Computed values

Crystal; Space group; Case; observed; Theory; Average volume per atom [Å3/atom]
Pd3Ag2; P4/mmm; +1% equibiaxial strain in (001); -; HSE06; 16.0
ZnGaAsS; R3m; -; -; PBEsol; 21.0
Rb4PtAs2; R-3m; -; -; PET-OMat-S (machine-learned potential); 41.3
Zr3Co2Cu; P4/mmm; +0.5% equibiaxial strain in (001); -; r2SCAN; 16.4
Cr2MoVN4; P-6m2; -1.5% equibiaxial strain in (0001); -; PBEsol; 8.3
Mn4N; Pm-3m; -; volume = 11.57 Å³/atom (diffraction); MACE-MPA-0 (machine-learned potential); 10.4
FeCuP2O6; R3; -; -; PBEsol; 14.1
monoclinic Ba2BiSbO6; -; -; volume = 15.54 Å³/atom (diffraction); LAK; 16.1
ScPdSn; P-62m; -; -; PET-OMat-S (machine-learned potential); 19.8
Ta2As2P; Cm; -; -; PET-OMat-S (machine-learned potential); 18.4
ZnGaAlS4; I-4; -; -; PBEsol; 20.4
C34H44; P-1; external pressure of 3 GPa; C34H44 (P-1) at ambient pressure: volume = 8.63 Å³/atom (223 K, diffraction); rVV10; 7.0
Co6NiTa2V2; P3m1; -3% equibiaxial strain in (0001); -; MACE-MPA-0 (machine-learned potential); 12.2
Ru3Al2Si; Cmmm; -; -; MACE-MPA-0 (machine-learned potential); 13.2
Sn3Si4Ge7; R3m; R3m-ordered, unlike-pair fraction 29%; -; PBEsol; 24.2
C2H6Se6; P2_1/c; external pressure of 4 GPa; -; HSE06+D3(BJ); 13.9